Simulation summary

orthorhombic Cd₄S₃Se (space group Amm2, No. 38) | DFT-PBEsol (remark: without LO-TO splitting) | highest-frequency Γ mode without LO–TO splitting 287 cm^-1
Cs2PtCl2Br2 (space group Pmm2), -3% biaxial strain in the (001) plane, other dimensions held | DFT-HSE06 (remark: without LO-TO splitting) | highest-frequency Γ mode without LO–TO splitting 310 cm^-1
CaPbHf2O6 (space group Imm2), +2% biaxial strain in the (100) plane | DFT-PBEsol (remark: without LO-TO splitting) | highest-frequency Γ mode without LO–TO splitting 771 cm^-1
Mg3InN3 (space group P4/mmm) | DFT (LDA) (remark: without LO-TO splitting) | highest-frequency Γ mode without LO–TO splitting 647 cm^-1
tetragonal BSi₂As (space group I4̄2d, No. 122), under biaxial strain of -0.5% in the (100) plane | DFT-HSE06 (remark: without LO-TO splitting) | highest-frequency Γ mode without LO–TO splitting 777 cm^-1
Ga2BN2P (space group Imm2) | DFT-r2SCAN (remark: without LO-TO splitting) | highest-frequency Γ mode without LO–TO splitting 812 cm^-1
cubic Be₅Pt (space group F4̄3m, No. 216), under +3.38% shear between [001] and [110] | DFT-r2SCAN (remark: without LO-TO splitting) | highest-frequency Γ mode without LO–TO splitting 900 cm^-1
hexagonal ScAgO₂ (space group P6₃/mmc, No. 194) | DFT-PBEsol (remark: without LO-TO splitting) | highest-frequency Γ mode without LO–TO splitting 672 cm^-1
tetragonal RuIn₃ (space group P4₂/mnm, No. 136), +1.6% [110] uniaxial strain | DFT-r2SCAN (remark: without LO-TO splitting) | highest-frequency Γ mode without LO–TO splitting 245 cm^-1
B1 calcium oxide, -1.5% [110] uniaxial strain | DFT-PBEsol (remark: without LO-TO splitting) | highest-frequency Γ mode without LO–TO splitting 289 cm^-1 [expt.: unstrained CaO (Fm-3m): highest zone-centre phonon = 311 cm⁻¹]
cubic MgZrAuZn (space group F4̄3m, No. 216), fixed MgZrAuAg cell | PET-OMat-S (machine-learned potential) (remark: without LO-TO splitting) | highest-frequency Γ mode without LO–TO splitting 221 cm^-1
Co2Zn2Ge (space group P-3m1) | optPBE-vdW (remark: without LO-TO splitting) | highest-frequency Γ mode without LO–TO splitting 269 cm^-1
ZnSe (space group R3m) | Stillinger-Weber (force field) (remark: without LO-TO splitting) | highest-frequency Γ mode without LO–TO splitting 338 cm^-1 [expt.: ZnSe (zinc blende, F-43m): highest zone-centre phonon = 205 cm⁻¹ (powder, 300 K, Raman scattering)]
La2Ge2Se (space group R-3m), at 6 GPa | DFT-r2SCAN (remark: without LO-TO splitting) | highest-frequency Γ mode without LO–TO splitting 206 cm^-1
marcasite-type FeSe2 (space group Pnnm) | DFT-r2SCAN (remark: without LO-TO splitting) | highest-frequency Γ mode without LO–TO splitting 318 cm^-1
tetragonal Pr₂Sn₂O₅S₂ (space group I4/mmm, No. 139) | MACE-MPA-0 (machine-learned potential) (remark: without LO-TO splitting) | highest-frequency Γ mode without LO–TO splitting 868 cm^-1